Relaxed structures from a DFT study of SiGe (F-43m) with S on 6.25% of the Ge sites (1.5×10²¹ cm⁻³); ordered alloy, periodic array of neutral dopants, at the undoped r2SCAN lattice

They can include metastable forms, forms that only their symmetry keeps from distorting, and reference structures, such as a clean host or a free molecule. Many lattices were held, and may come from another functional.

A doped cell (Ge15Si16S), relaxed in r2SCAN on the undoped crystal's lattice:
{"group": "R3m", "cell": {"a": 15.689, "c": 9.607}, "sites": [["Ge", "9b", 0.0838, 0.1675, 0.6685], ["Ge", "9b", 0.1657, 0.0828, 0.3352], ["Ge", "9b", 0.1667, 0.3333, 0.334], ["Ge", "18c", 0.0008, 0.2503, 0], ["S", "3a", 0, 0, 0.001], ["Si", "3a", 0, 0, 0.7431], ["Si", "9b", 0.0834, 0.1667, 0.4185], ["Si", "9b", 0.167, 0.3339, 0.0838], ["Si", "9b", 0.1714, 0.0857, 0.0868], ["Si", "18c", 0.0003, 0.2506, 0.7506]]}
